DFT results

PBE+D3(BJ) run on HfZrVTe₆ (P3m1), +4.5% uniaxial strain along [1-100], other dimensions held (remark: doubtful) finished: total energy per atom referenced to zero strain = 11.12 meV/atom
PBEsol run on Ti₃MoSi₃Ge (Pm), -1.5% biaxial strain in the (001) plane finished: density of states N(E) averaged over approximately EF ± 0.2 eV = 0.611 states/eV per atom
PBEsol run on Zr3VN4 (Pm-3m), -0.5% biaxial strain in the (001) plane finished: density of states N(E) averaged over approximately EF ± 0.4 eV = 0.304 states/eV per atom, max. atomic spin moment ms = 1.805 μ_B
PBE run on Mg6ZnSe7 (R-3m) finished: ρ_calc = 4.382 g/cc, mean nearest-neighbour (NN) spacing = 2.739 angstrom, unit cell dimension a = 3.882 angstrom, cell length c = 66.54 angstrom, mean bond length between the Se site and its 6 nearest neighbours = 2.745 angstrom
PET-OMat-S (machine-learned potential) run on Ag₂Se (I4/mmm), +1% biaxial strain in the (001) plane, other dimensions held finished: lowest optical phonon frequency at Γ (imaginary shown as negative) = 13.64 cm-1
PBEsol run on tetragonal PbTiO₃ (P4mm), -1.6% biaxial strain in the (001) plane finished: lowest optical phonon frequency at Γ (imaginary shown as negative) = 99.50 cm-1, one-third of the trace of the high-frequency dielectric tensor = 6.791, static refractive index n(0) averaged over directions = 2.606, extraordinary minus ordinary refractive index = -0.099; vs measured: unstrained PbTiO3 (P4mm): electronic permittivity = 7 (300 K), refractive index = 2.668 (ceramic, at 633 nm)
PBE run on ScIn2AlO6 (R3) (remark: doubtful) finished: hole effective mass (harmonic mean over directions) = 2.537 m0
PBEsol run on Zr₂Rh (I4/mcm) finished: E_f = -0.57 eV/atom
PBEsol run on 3C-SiC (F-43m), +1% biaxial strain in the (111) plane finished: total energy per atom referenced to zero strain = 3.689 meV/atom, mean in-plane stress (negative in compression) = 5.676 GPa
rev-vdW-DF2 run on Pb₂HgH₆ (I4/mmm) finished: V/N = 12.9 Å³/atom
HSE06 run on ordered CdTe₀.₇₅Se₀.₂₅ (P-43m), +1% biaxial strain in the (111) plane, other dimensions held finished: calculated smallest valence-to-conduction band gap at the same k-point = 0.962 eV
PBEsol run on half-Heusler NiMnSb (F-43m), at 10 GPa finished: V/N = 15.4 Å³/atom; vs measured: NiMnSb (F-43m) at ambient pressure: volume = 17.23 Å³/atom (diffraction)
PBEsol run on γ-Ni finished: elastic constant C12 = 183.1 GPa, elastic constant C44 = 148.9 GPa, max. atomic spin moment ms = 0.653 μ_B, VRH Poisson's ratio = 0.296, aggregate compressional wave velocity VP = 6.282 km/s, polycrystalline transverse sound velocity = 3.384 km/s; vs measured: C12 = 147 GPa (cubic, single crystal, 298 K), C44 = 118.5 GPa (single crystal, magnetically saturated), ordered moment = 0.62 μB (for Ni, neutron scattering), Poisson's ratio = 0.3 (fcc, 298 K), longitudinal speed of sound = 5.6 km/s (approximate), transverse speed of sound = 2990 m/s, or 2.99 km/s (polycrystal, unmagnetized)
TPSS run on TaNb₃C₂N₂ (Pmm2) (remark: doubtful: the k-mesh, or the interpolation on it, may be too coarse) finished: density of states N(E) averaged over approximately EF ± 0.2 eV = 0.451 states/eV per atom
MACE-MPA-0 (machine-learned potential) run on Sr₂BiNbSe₆ (P4/mmm) finished: V/N = 30.9 Å³/atom
HSE06@PBE run on GaAlN2 (P3m1), at 12 GPa finished: calculated energy gap = 4.70 eV